DFT results

When an ultrathin sheet of Ga2TeSe (R3m, rhombohedral) (2 layers thick) is calculated with HSE06@PBE, the calculated electronic band gap is 1.6 eV. Experiment gives GaTe0.5Se0.5 (alloy, monoclinic, C2/m) a band gap of 1.8 eV (nanostructure, photoluminescence).
We ran optB86b-vdW on a (001)-oriented lead(II) fluoride surface (P41212, tetragonal) (film thickness 6.0 Å) and found that its ionization energy is 6.2 eV.
When a (11-20)-oriented Sr2OS surface (R-3m, rhombohedral) (film thickness 5.9 Å) is calculated with GGA-PBE, the calculated Eg (direct) is 1.540 eV.
We ran HSE on wurtzite cadmium oxide and found that its calculated Eg (direct) is 1.116 eV. When CdO (rocksalt, Fm-3m) is measured, the smallest direct gap is 2.3 eV (optical band gap).
We ran LDA on TiSi4C5 (R3m, rhombohedral) (remark: doubtful: it includes the strain energy of another functional's geometry) and found that its heat of formation is -0.2 eV per atom.
When O substituting for N (site 3 of 4) in alpha-Si3N4 (P31c) (1 in 16) is calculated with GGA-PBE, the substitution energy E_sub is 0.8 eV.
We ran GGA-PBE on a (11-20)-oriented Al2PAs surface (P3m1, trigonal) (film thickness 3.9 Å) and found that its ionization energy is 5.9 eV.
When V_S^{0} (site 5 of 6) in WMoS3Te (P3m1, trigonal) (36-atom supercell, elemental reference states) is calculated with SevenNet-0+D3(BJ) (machine-learned potential), the formation energy E_f is 3.5 eV.
When V_Ge^{0} (site 3 of 4) in GeSi3 (P3m1, trigonal) (Si-rich limit, 48-atom supercell) is calculated with GGA-PBE (remark: doubtful: it includes the strain energy of another functional's geometry), the formation energy E_f is 2.5 eV.
We ran GGA-PBEsol on BST50 (I4mm, tetragonal) and found that its highest Gamma-point phonon wavenumber of the calculated cell is 787.6 cm^-1.
When Li_i^{0} in SiGe (Cmc21, orthorhombic) (biaxially strained by +2.4% in the (10-10) plane, supercell of 32 atoms, germanium-rich) is calculated with GGA-PBEsol, the formation energy E_f is 0.0 eV.
When vanadium(III) fluoride (R-3c, rhombohedral) is calculated with GGA-PBEsol, the average volume per atom is 13 Å³ per atom. As measured, it has a volume of 12.95 Å³/atom (diffraction).